Computed values

Formula  Space group  System  Theory  Remark  Result  lab value
HfSe2  -  sheet  PW91  -  computed largest eigenvalue gap in the neighborhood of the Fermi level 0.415 eV; computed energy gap between occupied and unoccupied states 0.415 eV  -
wurtzite GaN  P6₃mc  C_N, 1 in every 18 substituted  DFT-r2SCAN  -  computed largest eigenvalue gap in the neighborhood of the Fermi level 2.361 eV; computed energy gap between occupied and unoccupied states 0.000 eV  undoped GaN (P63mc): band gap = 3.45 eV (298 K, direct)
trigonal In₄TeSe₂S  P3m1  Al_In (site 2 of 4), 1 in every 16 substituted  HSE06@PBE  -  computed largest eigenvalue gap in the neighborhood of the Fermi level 0.789 eV; computed energy gap between occupied and unoccupied states 0.789 eV  -
rutile MnF₂  -  S_F, 1 in every 16 substituted  RPBE  -  computed largest eigenvalue gap in the neighborhood of the Fermi level 1.456 eV; computed energy gap between occupied and unoccupied states 0.000 eV  undoped MnF2 (rutile, P42/mnm): band gap = 9.0 eV
rhombohedral LiNaClBr  R3m  Se_Br, doped at 1 in 7, biaxially strained by -1.5% in the (0001) plane  DFT-HSE06  -  computed largest eigenvalue gap in the neighborhood of the Fermi level 4.084 eV; computed energy gap between occupied and unoccupied states 0.000 eV; M_tot per cell 1 μB; maximum atom-resolved spin moment 0.535 μB  -
tetragonal Ga₄P₃As  P4̄m2  Si_Ga (next to 4 P), 1 in every 16 substituted  DFT-PBE  -  computed largest eigenvalue gap in the neighborhood of the Fermi level 1.104 eV; computed energy gap between occupied and unoccupied states 0.000 eV  GaP0.75As0.25 (alloy, F-43m): band gap = 2.12 eV (300 K, indirect, single-crystal epitaxial film, optical measurement)
monoclinic In₂AlGaO₆  Cm  neutral Va_O (site 3 of 6), calculated in a cell of 30 atoms  HSE06@PBE  -  computed largest eigenvalue gap in the neighborhood of the Fermi level 2.377 eV; computed energy gap between occupied and unoccupied states 2.377 eV  -
rhombohedral MgHgS₂  R3m  neutral Va_Mg, calculated in a cell of 28 atoms  DFT-PBE  doubtful: the moment doesn't fit the electron count, so bands are partly filled on this k-mesh  computed largest eigenvalue gap in the neighborhood of the Fermi level 0.887 eV; computed energy gap between occupied and unoccupied states 0.000 eV  -
trigonal MgSn₂SSe₂  P3̄m1  -  DFT-HSE06  -  computed largest eigenvalue gap in the neighborhood of the Fermi level 0.381 eV; computed energy gap between occupied and unoccupied states 0.381 eV  -
rhombohedral Al₃GaO₆  R3  W_Al (site 3 of 3), 1 in every 12 substituted  vdW-DF-C09  -  computed largest eigenvalue gap in the neighborhood of the Fermi level 3.556 eV; computed energy gap between occupied and unoccupied states 0.759 eV  Al3GaO6 (alloy, R-3c): band gap = 7.88 eV (film, XPS energy-loss onset)
In2SeS  -  Sb substituting for Se in a sheet, 11.1% Sb  HSEsol  -  computed largest eigenvalue gap in the neighborhood of the Fermi level 1.284 eV; M_tot per cell 1 μB; maximum atom-resolved spin moment 0.260 μB  -
wulfenite (PbMoO4)  I41/a  neutral Mo interstitial, 24-atom cell  HSE03  -  computed largest eigenvalue gap in the neighborhood of the Fermi level 1.578 eV; computed energy gap between occupied and unoccupied states 1.578 eV  -